Computed values

PuNi5 (#191), (0001) biaxial strain, ε = +1% | LDA | net spin moment 0.52 μ_B/atom
Pb3Zn3S2Se4 (#8) | SevenNet-l3i5 (machine-learned potential) | formation energy -0.54 eV/atom
C8H6Br4 (#2) | PET-OMAD-S+D3(BJ) (machine-learned potential) | average volume per atom 13.7 Å³/atom; vs experimental value: volume = 14.70 Å³/atom (100 K, diffraction)
FeRuIr4 (#10) | PBEsol | Fe-site bond length averaged over the 12 nearest neighbours 2.645 Å
Ba2Rh2Zn (#166) | PBEsol | formation energy -0.24 eV/atom
ordered Sn0.3125Ge0.625Si0.0625 (#156) | MACE-MPA-0 (machine-learned potential) | c44 21.20 GPa | Poisson's ratio from the Hill-averaged bulk and shear moduli 0.315 | empirically predicted hardness HV 3.746 GPa | longitudinal acoustic velocity (polycrystalline average) 4.183 km s⁻¹ | polycrystalline transverse sound velocity 2.176 km s⁻¹ | elastic Debye temperature θD 242.6 K
cubic perovskite CsPbCl3, -3% biaxial (001) strain at constant perpendicular cell length | PBEsol (remark: without LO-TO splitting) | maximum zone-center phonon frequency (no LO-TO splitting) 194 cm⁻¹
Ti2CoNi2Si4 (#164) | PBEsol+DMFT | long-time d-shell moment in the paramagnet (maximum over sites) 0.164 μ_B | largest instantaneous d-shell magnetic moment 1.624 μ_B | effective mass enhancement 1.128
MgSc2SiN4 (#121) | TASK | mh* (harmonic average over directions) 3.377 m0
VAu (P4/mmm) | PBEsol | frequency of the lowest Γ-point optical mode (negative values denote imaginary frequencies) 160.1 cm⁻¹
alpha-nitrogen (N) | r2SCAN50 | computed electronic band gap 13.55 eV; vs experimental value: N2 (Pa-3): optical gap = 8.5 eV (film, 6 K, VUV absorption)
Na2ScTiSe4 (#10) | r2SCAN | calculated density 4.267 g/cm^3 | average nearest-neighbor distance 2.736 Å | lattice parameter a 6.672 Å | lattice constant b 3.855 Å | c lattice constant 7.229 Å | angle between the a and c axes of the conventional cell 107.9 deg
C4H6N2Te2Ge (#59), at a pressure of 3 GPa | HSE06+D3(BJ) | computed direct band gap 2.862 eV
BaCa2GaO4F (I4/mcm), -2% biaxial strain in the (001) plane | PET-OMat-S (machine-learned potential) | average volume per atom 13.8 Å³/atom
NiCuF6 (R-3) | r2SCAN (remark: doubtful) | lattice parameter a 4.794 Å | c lattice constant 13.00 Å | calculated density 4.548 g/cm^3 | average nearest-neighbor distance 1.840 Å
ScVTa2O8 (#3), (001) biaxial strain, ε = -3% | PBEsol | average volume per atom 10.8 Å³/atom
Fe3Ge (Pm-3m), +2% uniaxial strain along [001] | LDA | net spin moment 1.41 μ_B/atom; vs experimental value: unstrained Fe3Ge (cubic, Pm-3m): saturation moment per atom = 1.65 μB
CsInSe2 (#15) | PBEsol | computed direct band gap 1.951 eV
ordered LaCoSi0.5Ge0.5P (#11), treated as non-magnetic | r2SCAN | DOS within ~0.4 eV of EF 0.565 states/eV per atom | energy difference ΔE relative to the calculation started from ferromagnetic (FM) order 49.94 meV per Co atom
cristobalite-type GeO2 (#92), uniaxially strained by -0.8% along [110] | HSE06 | computed direct band gap 5.333 eV | mh* (harmonic average over directions) 2.649 m0; vs experimental value: unstrained GeO2 (rutile, P42/mnm): band gap = 4.68 eV
HgGeH6 (#225) | PBEsol | DOS within ~0.2 eV of EF 0.125 states/eV per atom
ordered Cd0.5Zn0.5Se0.25Te0.75 (#156) | WC (remark: doubtful: it includes the strain energy of another functional's geometry) | formation energy -0.38 eV/atom
Sb2S3, sheet, +1.6% uniaxial strain along a shortest lattice vector | r2SCAN | computed direct band gap 1.625 eV
Y3O (#182) | r2SCAN | DOS within ~0.2 eV of EF 1.199 states/eV per atom | shear modulus (VRH average) 38.17 GPa | Hill-averaged Young's modulus 96.22 GPa | c11 117.2 GPa | c12 49.07 GPa | c13 35.71 GPa